First-principles data

With HSE06@PBE, we obtain for In<sub>2</sub>SbCl in Pmn2<sub>1</sub>, No. 31 (uniaxial strain ε = -2% along [010]) a calculated band gap of 0.47 eV.
With PBEsol, we obtain for Ge3Si3N8 in C2 (on the lattice of Hf3Si3N8) a calculated band gap of 1.63 eV.
Calculations on GeSi<sub>2</sub>N<sub>4</sub> in P2<sub>1</sub>/m, No. 11 (+1.6% biaxial strain parallel to (001)) with HSE06@PBE yield a calculated band gap of 4.64 eV.
Calculations on MoZrN<sub>2</sub> in P-6m2, No. 187 (+2% biaxial strain parallel to (10-10)) with PBE yield a calculated band gap of 0.00 eV.
With rSCAN, we obtain for ordered Ga<sub>0.75</sub>Al<sub>0.25</sub>P in P3m1, No. 156 a calculated band gap of 1.75 eV.
Experiment gives Cd0.2Hg0.8Te (alloy, F-43m) a band gap of 0.16 eV (298 K, optical absorption). With PBEsol, we obtain for ordered Cd<sub>0.2</sub>Hg<sub>0.8</sub>Te in Imm2, No. 44 a calculated band gap of 0.00 eV.
Calculations on CdPbSSe in P3m1, No. 156 (in the PbZnSSe lattice) with GLLB-SC yield a calculated band gap of 0.54 eV.
When WSSe (P3m1) is measured, the optical gap is 1.84 eV (film, 1 layer, photoluminescence band centre). With HSE06@PBE, we obtain for WSSe in P-3m1, No. 164 ((0001) in-plane biaxial strain of +3%, no out-of-plane cell relaxation) a calculated band gap of 1.12 eV.
With PBE0, we obtain for TiMg<sub>2</sub>O<sub>4</sub> in Fd-3m, No. 227 (in the Mg<sub>2</sub>SiO<sub>4</sub> lattice) a calculated band gap of 7.30 eV.
Calculations on Nb<sub>2</sub>BiTaLi<sub>4</sub>O<sub>12</sub> in R3, No. 146 (uniaxial strain ε = -1.5% along [0001]) with PBE0@PBE yield a calculated band gap of 4.42 eV.
With GW (G0W0 from PBE), we obtain for MgZnSe2 in R3m a calculated band gap of 2.85 eV.
Calculations on Ba2H3NO6 in P-62m (+1% uniaxial strain along [0001]) with HSE06@PBE yield a calculated band gap of 4.50 eV.